Q: What does HSE06 give for Si7As5 (P2/m)?
A: The computed least direct gap is 1.82 eV.

Q: What does r2SCAN give for BiNa2SbS4 (P2_1/m)?
A: The computed least direct gap is 1.71 eV.

Task: estimate the HSE06 result for SrScInO4 (Pmc21).
Answer: computed least direct gap 4.85 eV and computed band gap with spin-orbit coupling 4.77 eV

Task: estimate the HSE06+D3 result for beta-TeO2 (Pbca).
Answer: computed least direct gap 3.34 eV, computed band gap with spin-orbit coupling 3.26 eV, density 5.89 g/cm³ and energy above competing phases -62 meV/atom
When it is measured, the optical gap is 3.7 eV (optical absorption) and the density is 5.9 g/cm³ (orthorhombic, 298 K).

Task: estimate the HSE06 result for Zn4Na3K7Ge4S17 (P-43m).
Answer: computed least direct gap 3.32 eV, density 2.63 g/cm³ and energy above competing phases 24 meV/atom

Q: What does HSE06 give for MgP4Te (Pc)?
A: The computed least direct gap is 0.78 eV and the computed band gap with spin-orbit coupling is 0.78 eV.

Task: estimate the HSE06 result for In3Se4 (P1).
Answer: computed least direct gap 1.38 eV

Task: estimate the HSE06 result for Ga2HgGeAs4 (I-42m).
Answer: computed least direct gap 0.43 eV and density 6.14 g/cm³

Q: What does HSE06 give for SnMgP2 (P4_12_12)?
A: The computed least direct gap is 2.13 eV.

Task: estimate the HSE06 result for ZnGaAlGeN4 (I-4).
Answer: computed least direct gap 3.42 eV

Q: What does HSE06 give for Mo3FeS4 (P-1)?
A: The computed least direct gap is 1.29 eV.

Q: What does HSE06 give for Gd2Y2O4TeF2 (R-3m)?
A: The computed least direct gap is 1.72 eV.

Q: What does HSE06 give for HfCa4N4 (P-1)?
A: The computed least direct gap is 2.28 eV.

Q: What does r2SCAN give for Na3P (Fm-3m)?
A: The computed least direct gap is 1.25 eV.

Task: estimate the HSE06 result for Be3As2 (I-42d).
Answer: computed least direct gap 1.11 eV

Q: What does HSE06 give for SbAs3O6 (P2_13)?
A: The computed least direct gap is 4.76 eV, the computed band gap with spin-orbit coupling is 4.69 eV, the density is 3.19 g/cm³ and the energy above competing phases is 71 meV/atom.

Q: What does HSE06 give for RuGaO4 (Cmmm)?
A: The computed least direct gap is 1.28 eV.

Task: estimate the HSE06 result for ScIn(OCN)2(OH)4 (P1).
Answer: computed least direct gap 6.54 eV, computed band gap with spin-orbit coupling 6.32 eV, density 2.52 g/cm³ and energy above competing phases 107 meV/atom

Task: estimate the HSEsol result for rutile HfO2 (P4_2/mnm).
Answer: computed least direct gap 5.61 eV, computed band gap with spin-orbit coupling 5.61 eV, density 9.44 g/cm³ and energy above competing phases 56 meV/atom
As measured, HfO2 (amorphous) has a band gap of 5.7 eV (electron energy loss spectroscopy). As measured, HfO2 (monoclinic, P21/c) has a smallest direct gap of 5.61 eV (powder, 300 K, diffuse reflectance). As measured, HfO2 (tetragonal, P42/nmc) has a density of 10.01 g/cm³ (high-temperature phase).

Task: estimate the HSE06 result for TaHfCu6Te7I (R3m).
Answer: computed least direct gap 2.07 eV

Q: What does HSE06 give for Au4Bi7YO18 (P1)?
A: The computed least direct gap is 2.50 eV.

Q: What does HSE06 give for CoCrO3 (R3c)?
A: The computed least direct gap is 2.93 eV.

Task: estimate the HSE06 result for LiBO2 (I-42d).
Answer: computed least direct gap 9.29 eV
In experiments on LiBO2 (P21/c), the optical gap is 7.56 eV (vacuum-UV transmission cutoff).

Q: What does HSE06 give for BaAs2O6 (P6_3/mcm)?
A: The computed least direct gap is 5.88 eV, the density is 5.28 g/cm³ and the energy above competing phases is -49 meV/atom.

Task: estimate the r2SCAN result for CsB12N15 (P1).
Answer: computed least direct gap 3.75 eV and computed band gap with spin-orbit coupling 3.67 eV

Q: What does r²SCANh give for Al2MgSiAs4 (Pc)?
A: The computed least direct gap is 1.99 eV, the computed band gap with spin-orbit coupling is 1.88 eV, the density is 3.65 g/cm³ and the energy above competing phases is 25 meV/atom.

Q: What does r²SCAN+rVV10 give for Mg2SeS (R-3m)?
A: The computed least direct gap is 3.57 eV.

Task: estimate the HSE06 result for ordered W0.5Mo0.5S2 (Pmmn).
Answer: computed least direct gap 2.15 eV
When W0.5Mo0.5S2 (alloy, P63/mmc) is measured, the smallest direct gap is 1.86 eV (300 K, A exciton transition energy, exciton binding not added).

Task: estimate the r²SCAN+U+rVV10 result for K3W2Cl9 (P63/m).
Answer: computed least direct gap 3.95 eV

Q: What does HSEsol give for HgBeGeSiAs4 (I-4)?
A: The computed least direct gap is 1.33 eV, the computed band gap with spin-orbit coupling is 0.97 eV, the density is 5.95 g/cm³ and the energy above competing phases is 35 meV/atom.

Task: estimate the HSE06 result for Ta2ZrMg5N8 (P-1).
Answer: computed least direct gap 2.36 eV

Q: What does r2SCAN give for CsHgSbTe3 (P21/c)?
A: The computed least direct gap is 1.49 eV.